triclinic manganese tin oxide Mn2Sn2O5 (space group P-1) by r²SCAN+U+rVV10 → calculated E_g^dir 1.62 eV
rhombohedral zinc molybdenum oxide Zn3MoO6 (space group R3) by r2SCAN meta-GGA → calculated E_g^dir 2.10 eV
orthorhombic strontium molybdenum oxide Sr2MoO5 (space group P2_12_12_1) by r²SCAN+rVV10 → calculated E_g^dir 3.36 eV
tetragonal Cs2TlMnBr3Cl3 (space group I4/mmm) by HSE06 hybrid DFT → calculated E_g^dir 0.93 eV
rhombohedral cadmium manganese tungsten oxide CdMn2WO6 (space group R3) by r²SCAN+U+rVV10 → calculated E_g^dir 2.05 eV
WZ aluminium arsenide by r²SCAN+rVV10 → calculated E_g^dir 2.30 eV [experiment: AlAs (zinc blende, F-43m): smallest direct gap = 2.9 eV (photoresponse of surface barrier contact)]
monoclinic strontium tin selenide SrSn2Se5 (space group C2/c), treated as non-magnetic by r2SCAN meta-GGA → calculated E_g^dir 0.61 eV
β-V2O5 (space group P21/m) by HSE06 hybrid DFT → calculated E_g^dir 3.21 eV [experiment: V2O5 (Pmmn): smallest direct gap = 2.3 eV (powder, diffuse reflectance)]
triclinic zinc tungsten oxide Zn2WO5 (space group P-1) by r2SCAN meta-GGA → calculated E_g^dir 3.26 eV
hexagonal Li3Tc4ON7 (space group P6_3mc) by r²SCANh → calculated E_g^dir 1.60 eV, theoretical density 6.12 g/cm³, energy relative to competing phases 94 meV/atom
orthorhombic dysprosium ferrite by HSE06 hybrid DFT (remark: 4f levels left out) → calculated E_g^dir 3.62 eV [experiment: DyFeO3 (Pnma): band gap = 2.1 eV (nanostructure)]
claudetite (arsenious oxide) by HSE06+D3 → calculated E_g^dir 5.03 eV, theoretical density 4.15 g/cm³, energy relative to competing phases 8 meV/atom [experiment: band gap = 4.0 eV (monoclinic), density = 4020 kg/m³ (monoclinic (claudetite II))]